ordered Sn₀.₁₂₅Si₀.₈₇₅C [Cm, No. 8], under 3 GPa pressure
functional: PBEsol
theoretical bandgap energy: 1.50 eV

AuIn intermetallic [P4/mmm, No. 123]
functional: PBE
electronic DOS in a window of about ±0.2 eV centered on the Fermi energy: 0.261 states/eV per atom
average Fermi velocity: 13.28 10⁵ m/s

gallium aluminum phosphide GaAl₂P₃ [P3m1, No. 156]
functional: PBEsol
mass per unit volume: 2.949 g/cm3
mean distance to the closest neighbouring atom: 2.362 angstrom
unit-cell edge length a: 3.860 angstrom
lattice parameter c: 9.451 angstrom
average of the 4 shortest interatomic distances from the P site: 2.364 angstrom

hexagonal Laves phase HfFe₂
functional: PBE
magnetization M: 1.02 μB per atom
experiment: HfFe2 (Fd-3m): net moment = 1.12 μB/atom (at 4.2 K)

MnFePt₂Ni₄ intermetallic [C2/m, No. 12], +2.25% uniaxial deformation along [001]
functional: PBEsol
electronic DOS in a window of about ±0.2 eV centered on the Fermi energy: 0.740 states/eV per atom
spin polarisation in the vicinity of the Fermi level: -39.84 %
maximum spin magnetic moment on a single atom: 3.415 Bohr magnetons

WMoS₂Se₂ [P3m1, No. 156], under 0.5 GPa pressure
functional: GFN1-xTB (tight binding)
hole effective mass mh* harmonically averaged over directions: 0.648 m0

ordered In₀.₂₅Ga₀.₇₅Se [P3m1, No. 156], +2.4% uniaxial deformation along [112̄0]
functional: PET-OMAD-S+D3(BJ) (machine-learned potential)
remark: without LO-TO splitting
highest Γ-point phonon frequency: 296 cm-1

RuRh₂Ni intermetallic [P3m1, No. 156]
functional: PBEsol
electronic DOS in a window of about ±0.2 eV centered on the Fermi energy: 1.445 states/eV per atom
average Fermi velocity: 3.094 10⁵ m/s
Drude plasma energy ħω_p averaged over directions: 6.378 eV
unscreened plasma energy in the basal plane: 6.631 eV
Drude plasma energy ħω_p along the c axis: 5.837 eV
mean ρ0 × λ over crystal directions: 5.131 10⁻¹⁶ Ω m²

SnGeS4 [P2/m], +6.75% shear strain between [010] and [001]
functional: PBE+D3(BJ)
energy difference ΔE with respect to the unstrained lattice: 15.42 meV/atom
shear stress τ: 3.498 GPa

beryllium bismuth titanium oxide BeBi₂TiO₆ [P4mm, No. 99]
functional: LDA
average electron effective mass: 0.29 m0

ordered GaP₀.₂₅As₀.₇₅ [P3m1, No. 156]
functional: GW (G0W0 from PBE)
theoretical bandgap energy: 1.17 eV
experiment: GaP0.25As0.75 (alloy, F-43m): band gap = 1.72 eV (film, photoluminescence)

ScTi3N4 [Cmmm]
functional: AM05+U
electronic DOS in a window of about ±0.2 eV centered on the Fermi energy: 0.358 states/eV per atom

SbTaO4 [Cmmm]
functional: MACE-MPA-0+D3(BJ) (machine-learned potential)
bulk elastic modulus: 158 GPa

barium gadolinium bromide BaGdBr₅ [C2/c, No. 15]
functional: PBE+U
unit-cell edge length a: 5.920 angstrom
lattice constant b: 20.51 angstrom
lattice parameter c: 7.296 angstrom
∠(a, c) of the conventional cell: 93.60 degrees

indium monosulfide [P6₃/mmc, No. 194]
functional: HSE06
theoretical bandgap energy: 1.50 eV
experiment: InS (orthorhombic, Pnnm): band gap = 2.11 eV (single crystal, 10 K, optical absorption)

silicon dioxide [P2₁3, No. 198], +2.4% strain along [110], no Poisson relaxation
functional: PBEsol
average electron effective mass: 0.56 m0
experiment: SiO2 (amorphous): electron mass = 0.5 m_e (film, tunnelling effective mass, thermally grown thin oxide, Fowler-Nordheim tunnelling)

iridium nickel silicide IrNiSi [F4̄3m, No. 216]
functional: PBEsol
remark: without LO-TO splitting
highest Γ-point phonon frequency: 270 cm-1

ordered Hf₀.₂₅Zr₀.₇₅N [P6̄m2, No. 187], under biaxial strain of -1.5% in the (0001) plane
functional: PBEsol
energy difference ΔE with respect to the unstrained lattice: 10.47 meV/atom
average in-plane stress (σxx + σyy)/2 (tensile > 0): -9.307 GPa

ZnTe [F-43m]
functional: PBEsol
theoretical bandgap energy: 1.41 eV
experiment: band gap = 2.25 eV (cubic, 300 K)

CoAl₃ intermetallic [Pm3̄m, No. 221], +1.5% uniaxial deformation along [111]
functional: CHGNet 0.3.0 (machine-learned potential)
mean atomic volume: 13.8 A^3/atom

FePdNi [Imm2], -3% uniaxial strain along [010]
functional: LDA
electronic DOS in a window of about ±0.2 eV centered on the Fermi energy: 0.733 states/eV per atom
average Fermi velocity: 3.610 10⁵ m/s
spin polarisation in the vicinity of the Fermi level: -56.11 %
maximum spin magnetic moment on a single atom: 2.834 Bohr magnetons

Fe₃Co₂Ni₂ intermetallic [Cm, No. 8]
functional: PBEsol
electronic density of states at the Fermi level N(EF): 1.064 states/eV per atom
spin polarisation in the vicinity of the Fermi level: -65.99 %
maximum spin magnetic moment on a single atom: 2.581 Bohr magnetons

BiSbI₆ [R3, No. 146]
functional: HSE06@PBE
theoretical bandgap energy: 2.73 eV

niobium titanium silicide NbTiSi₄ [C2/m, No. 12], at the lattice parameters of ZrTiSi₄
functional: LDA
theoretical bandgap energy: 0.00 eV

lanthanum gold gallium antimonide La₂Au₄GaSb [R3̄m, No. 166], under biaxial strain of +2.4% in the (101̄0) plane
functional: PBEsol
unit-cell edge length a: 4.935 angstrom
lattice parameter c: 24.83 angstrom
mass per unit volume: 11.63 g/cm3
mean distance to the closest neighbouring atom: 2.885 angstrom
distance from lanthanum to the closest atom in its first coordination shell: 2.965 angstrom
longest La–neighbour distance in the first coordination sphere: 3.625 angstrom

potassium indium tantalum chloride K₄InTaCl₁₂ [R3̄m, No. 166], under biaxial strain of -1.5% in the (0001) plane
functional: PET-OMAD-S+D3(BJ) (machine-learned potential)
energy difference ΔE with respect to the unstrained lattice: 1.420 meV/atom
average in-plane stress (σxx + σyy)/2 (tensile > 0): -0.625 GPa

ordered Sn₀.₈₇₅Ge₀.₁₂₅O [Cm, No. 8]
functional: rev-vdW-DF2
formation enthalpy: -1.31 eV atom⁻¹

wurtzite beryllium telluride
functional: PBEsol
theoretical bandgap energy: 2.11 eV
experiment: BeTe (F-43m): band gap = 2.8 eV (indirect)

indium(I) chloride [Cmcm, No. 63], +2.4% uniaxial deformation along [010]
functional: LDA
theoretical bandgap energy: 0.82 eV

ordered Pd₂Ge₀.₇₅Si₀.₂₅ [Pmm2, No. 25]
functional: WC
electronic DOS in a window of about ±0.4 eV centered on the Fermi energy: 0.462 states/eV per atom

CoCu intermetallic [P6̄m2, No. 187], -0.8% uniaxial deformation along [112̄0]
functional: PBEsol
mean atomic volume: 10.9 A^3/atom

AlBN2 [Amm2]
functional: GLLB-SC
hole effective mass mh* harmonically averaged over directions: 1.460 m0